Crystal	Symmetry	System	Theory	Remark	Result	lab value
rhombohedral GaAlAsSb	R3m, No. 160	-	PBEsol	-	Hill shear modulus 32.76 GPa; E_Hill 83.06 GPa; elastic tensor component C11 107.1 GPa; elastic tensor component C12 39.25 GPa; elastic tensor component C13 31.17 GPa; elastic tensor component C33 119.6 GPa	-
CdO	I4/mcm	(110) surface, 10.8 Å film	N12-SX	-	E_vac − E_CBM 4.07 eV	-
high-pressure cubic palladium(II) fluoride	-	-	r²SCAN	-	cell length a 5.290 Å	a = 5.322 Å (cubic, distorted fluorite type, 293 K, neutron diffraction)
LaRhNiSi2	I-4m2	(100) surface, 8.1 Å film	PBEsol	-	vacuum work function 4.01 eV	-
stishovite (silica)	P4_2/mnm, No. 136	-	HSEsol	-	calculated max. energy gap near EF 7.957 eV; calculated E_gap (HOMO-LUMO) 7.957 eV	optical gap = 8.75 eV (single crystal, 290 K, optical absorption threshold)
orthorhombic La5Pt2Sn	Fmmm, No. 69	V(La)^× center (site 1 of 3), relative to the pure elements, supercell of 32 atoms	PET-OMAD-S (machine-learned potential)	-	energy of formation 1.05 eV	-
orthorhombic Mg3PdCu	Cmcm, No. 63	-	HSE06	-	calculated band-gap energy 0.00 eV	-
trigonal ZrNb2MoN4	P3m1, No. 156	V(N)^× center (next to 3 Mo and 3 Nb), 32-atom host supercell	PBEsol	-	average DOS within approximately ±0.4 eV of the Fermi level 0.425 states/eV per atom	-
orthorhombic LiAgCuTaTe4	P222, No. 16	-	r²SCAN	doubtful	directional harmonic mean hole mass ⟨1/mh*⟩⁻¹ 0.608 m_e	-
orthorhombic Sc4CP2(100) surface	Pbam, No. 55	12.9 Å thick layer	PBEsol	-	average DOS within approximately ±0.2 eV of the Fermi level 0.856 states/eV per atom	-
tetragonal Ag2HgGeSe4	I-42m, No. 121	-	HSE06	-	calculated lowest direct band-gap energy E_dir 0.514 eV	-
InGa2As2Sb	Cm	-	HSE06	-	calculated max. energy gap near EF 0.609 eV; calculated E_gap (HOMO-LUMO) 0.609 eV	-
α-K3NiO2	-	V(Ni)^× center, relative to the pure elements, supercell of 24 atoms	HSE06	doubtful: it includes the strain energy of another functional's geometry	energy of formation 2.93 eV	-
orthorhombic SrPdGe3	Fmm2, No. 42	-	LDA	-	average DOS within approximately ±0.4 eV of the Fermi level 0.344 states/eV per atom	-
Ta2NbW3C6	Cm	Hf substituting for W (site 2 of 3), 1 in 6	r²SCAN	-	average DOS within approximately ±0.4 eV of the Fermi level 0.513 states/eV per atom	-
Na3CrO4	I-42m	(100) surface, 5.0 Å film	HSE06	-	valence band maximum below the vacuum level 4.08 eV	-
cubic La4Rh3	I-43d, No. 220	Rh(La)^× center, 28-atom host supercell	r²SCAN	-	mean outward displacement of first-shell atoms from the defect site -0.843 Å; largest host-atom relaxation distance 0.905 Å	-
monoclinic TiMo3S2Se6	Cm, No. 8	As(S) center (next to 3 Mo), 1-in-4 replacement	LDA	doubtful: it includes the strain energy of another functional's geometry	substitutional energy 2.06 eV	-
orthorhombic Al2Se3 (aluminum selenide)	Imm2, No. 44	(110) face, 18.1 Å thick layer	BLYP	-	valence band maximum below the vacuum level 5.89 eV	-
tetragonal CsRbBr2F2	I4mm, No. 107	-	PBEsol	-	calculated band-gap energy 2.42 eV	-
monoclinic BaHfSn2O7	C2, No. 5	-	SG4	-	me* 0.39 m_e	-
tetragonal Sr2SnO4 (distrontium stannate)	P42/ncm	substitutional rhenium impurity at the tin site, 1 out of 4	PBEsol	doubtful: two programs disagree under PBEsol	maximum local spin moment 1.559 Bohr magnetons	-
monoclinic Co2NiPtCu6	Pm, No. 6	-	PBEsol	-	enthalpy of formation 0.04 eV per atom	-
tetragonal Y2PdGe2	P4/mbm, No. 127	Pd(Ge)^× center, 30-atom host supercell	r²SCAN	-	mean outward displacement of first-shell atoms from the defect site 0.001 Å; largest host-atom relaxation distance 0.110 Å	-